Ni5Si2P3 (Pbca): theory against experiment

### Volume
| source | value | notes |
|---|---|---|
| r2SCAN | 12.28 Å³/atom | calculated |
| expt. | 12.50 Å³/atom | diffraction |